First-principles data

With DFT (PBE), we obtain for ZrNbN2 (space group P-6m2) (+4.5% uniaxial deformation along [11-20], cell otherwise fixed) (remark: without LO-TO splitting) an ω_max(Γ) of 598 cm⁻¹. Calculations on cubic pyrochlore cadmium niobate with r2SCAN meta-GGA yield a calculated band gap of 2.6 eV. Calculations on ordered AlP0.2As0.4Sb0.4 (space group Cm) with MACE-MPA-0 (machine-learned potential) yield a lowest zone-centre optic mode frequency (negative when imaginary) of 59.41 cm⁻¹. With DFT (PBEsol), we obtain for ordered SrHf0.5Ti0.5O3 (space group Pmm2) (-2.4% isotropic strain within the (001) plane) a V/N of 13 Å³/atom. With DFT-LDA, we obtain for GeBi2Te4 (space group I-4m2) a calculated band gap of 0.0 eV. Experimentally, GeBi2Te4 (R-3m) has a band gap of 0.2 eV. Calculations on MnBN2 (space group P-6m2) with DFT-LDA yield a formation enthalpy of -0.2 eV atom⁻¹. Calculations on ordered PbZr0.5Hf0.5O3 (space group P4mm) with DFT (PBEsol) yield a V/N of 14 Å³/atom. Calculations on TaNb2Se6 (space group C2/m) with PBE+D3(BJ) yield a shortest Nb–neighbor distance in the first coordination shell of 2.562 Å and a longest center-to-vertex distance in the Nb coordination polyhedron of 2.665 Å. Calculations on Ga2AlAs3 (space group P3m1) with optB88-vdW yield a V/N of 24 Å³/atom. With DFT (PBE), we obtain for ordered Ba0.5Ca0.5ZrO3 (space group Fm-3m) a crystal density of 5.148 g/cm^3, an avg. NN distance rNN of 2.268 Å, a unit-cell parameter a of 8.379 Å and a mean Zr-site bond distance (CN = 6) of 2.095 Å. With DFT-LDA, we obtain for NiSi2 (space group Fm-3m) (remark: without LO-TO splitting) an ω_max(Γ) of 336 cm⁻¹. Calculations on MoSiC2 (space group R3m) with DFT (PBE) yield a formation enthalpy of 0.3 eV atom⁻¹. With CHGNet 0.3.0 (machine-learned potential), we obtain for ordered Ge0.2Si0.8 (space group R3m) (uniaxial [11-20] strain of -2.25%) a V/N of 21 Å³/atom. Calculations on 2H-molybdenum(IV) telluride (space group P6_3/mmc) (-2% isotropic strain within the (0001) plane) with DFT-LDA yield a lowest zone-centre optic mode frequency (negative when imaginary) of 26.53 cm⁻¹. With r²SCAN+D3(BJ), we obtain for hexagonal CsMgCl3 (space group P63/mmc) (-3.6% biaxial strain in the (0001) plane, other dimensions held) a calculated band gap of 6.1 eV. As measured, unstrained CsMgCl3 (P63/mmc) has a band gap of 8.5 eV. Calculations on CoNiGeSi (space group Pmm2) (uniaxial [001] strain of +2.4%) with DFT (PBEsol) yield a longest center-to-vertex distance in the Co coordination polyhedron of 2.940 Å and an average strain perpendicular to the loading direction of -0.772 %.